ZnSiO₃ (Ibam, orthorhombic), uniaxially strained by +1.5% along [100], zero transverse strain by DFT (PBE) => theoretical Eg (direct) 3.627 eV
TiS₂ (P3̄m1, trigonal) by DFT-LDA => volume 17.2 Å³ per atom [measured: volume = 18.96 Å³/atom (diffraction)]
AlTi₃ (I4/mmm, tetragonal) by revTPSS => mean density of states in a window of roughly ±0.2 eV centred on EF 1.006 states/eV per atom, average Fermi velocity 2.151 10⁵ m/s
1T-NiTe₂ (P3̄m1, trigonal), uniaxially strained by -1% along [0001] by DFT-LDA (remark: without LO-TO splitting) => ω_max(Γ) 227 cm⁻¹
Al₈GaInSb₁₀ (Cm, monoclinic) by DFT (PBE) => formation energy -0.15 eV atom⁻¹
AlGa₂P₂As (P3m1, trigonal) by PET-MAD-S 1.6 (machine-learned potential) => volume 21.2 Å³ per atom
Zr2CSn MAX phase (P63/mmc), -1.5% biaxial strain in the (0001) plane by DFT (r2SCAN) => out-of-plane strain normal to (0001) 1.192 %
Bi₃AlIn₂ (P3m1, trigonal) by DFT (r2SCAN) (remark: doubtful) => mean density of states in a window of roughly ±0.2 eV centred on EF 0.026 states/eV per atom
CuNi2I6, sheet by DFT (r2SCAN) (remark: doubtful) => magnetic moment per atom 0.51 μB per atom
Li2CuBi (Fm-3m) by PET-MAD-S 1.6 (machine-learned potential) => formation energy -0.20 eV atom⁻¹
Co2Pd (P-3m1), -3% biaxial strain in the (0001) plane by DFT (r2SCAN) => lowest zone-center optical phonon frequency (negative if imaginary) 92.71 cm⁻¹
rock-salt ScS, biaxially strained by +1.5% in the (110) plane by DFT (r2SCAN) (remark: without LO-TO splitting) => ω_max(Γ) 313 cm⁻¹
Bi2RuAlO6 (P4/mmm) by DFT (r2SCAN) => mean density of states in a window of roughly ±0.2 eV centred on EF 0.301 states/eV per atom
InGaPAs (Pmm2), +1.2% uniaxial strain along [010] by DFT (PBE) (remark: doubtful: the gap is so narrow that the bands may be crossed or inverted) => theoretical Eg (direct) 0.022 eV
alpha-SnO (P4/nmm), +1.6% uniaxial strain along [001] by DFT-LDA => volume 16.5 Å³ per atom [measured: unstrained SnO (P4/nmm): volume = 18.13 Å³/atom (296 K, diffraction)]
InS (C2/m), -0.5% biaxial strain in the (001) plane by revPBE+D3(BJ) => elastic strain energy 0.352 meV atom⁻¹, direction-averaged in-plane stress σip (positive for tension) -0.488 GPa
ZnMgSi₂O₆ (R3, rhombohedral) by DFT (PBEsol) => elastic stiffness coefficient c33 327.1 GPa, elastic stiffness coefficient c44 66.10 GPa, ν (Hill average) 0.283, polycrystalline longitudinal sound velocity 8.675 km/s, transverse elastic wave velocity in the polycrystal 4.772 km/s, θD^el 763.0 K
ZrHfN₂ (P4/mmm, tetragonal) by DFT (PBE) => bulk modulus 258 GPa
La2RuVO6 (P4/mmm) by DFT-LDA => DOS spin polarization near EF 49.36 %
Ni₄PdFe₃Mn₂ (P4mm, tetragonal), uniaxially strained by +1% along [110] by DFT (PBE) => cell parameter a 2.659 Å, lattice constant c 17.41 Å, crystallographic density Dx 8.347 g/cc, average nearest-neighbour interatomic distance 2.526 Å, shortest Fe–neighbor distance in the first coordination shell 2.502 Å, distance from Fe to its farthest first-shell neighbor 2.691 Å
Cd₂Ni₃Co₃N₂ (P4mm, tetragonal) by DFT (PBEsol) => formation energy -0.10 eV atom⁻¹
Zr₂SrBaO₆ (P4/mmm, tetragonal) by MACE-MPA-0 (machine-learned potential) => volume 15.1 Å³ per atom
WMoS4 (Cm) by r2SCAN+D3(BJ) (remark: doubtful) => CBM effective mass 0.63 m0
In₂SeS, atomically thin sheet by DFT (PBE) (remark: doubtful) => electron affinity 4.59 eV